At the PBEsol level, wurtzite AlN ([0001]–[11-20] shear strain: +3.38%) (remark: without LO-TO splitting) shows a top optical phonon of 716 cm⁻¹. In the lab, AlN (F-43m) shows a highest zone-centre phonon of 646 cm⁻¹ (film, infrared spectroscopic ellipsometry).